DFT results

crystal	space group	functional	remark	result	experiment
Li2SrF4	I422	DFT (r2SCAN)	the crystal is unstable	oxidation potential vs. Li metal 5.90 V; reduction potential vs. Li 0.15 V	-
Co₂NiMg₂Se₅	P4̄m2	DFT (r2SCAN)	-	volume per atom 22.8 Å³/atom	-
MgBaGeO₄	P6₃	DFT (r2SCAN)	-	magnetic moment 0.00 μ_B/atom	-
Heusler SnMnNi₂	Fm3̄m	DFT (r2SCAN)	-	maximum magnetic moment on an individual atom 3.84 μB; magnetisation μ0M 0.95 T; Fermi-level spin polarization magnitude 22 %; lowest energy among non-FM spin configurations, referenced to FM 83 meV per magnetic atom	saturation magnetisation = 0.754 T (full Heusler, approximate value)
Ni2In-type CoMnSi	-	DFT (r2SCAN)	-	maximum magnetic moment on an individual atom 3.28 μB; magnetisation μ0M 0.00 T; Fermi-level spin polarization magnitude 0.0 %; lowest energy among non-FM spin configurations, referenced to FM -23 meV per magnetic atom	CoMnSi (TiNiSi type, Pnma): ordered moment = 2.6 μB (for Mn)
SrCsP	P4/nmm	hybrid DFT (HSE06)	-	calculated band gap Eg 1.88 eV	-
FeCrO3	R-3	r2SCAN+U	-	heat of formation -2.03 eV per atom	-
MnAs	P63/mmc	DFT (r2SCAN)	-	volume per atom 17.9 Å³/atom	MnAs (Pnma): volume = 16.73 Å³/atom (diffraction)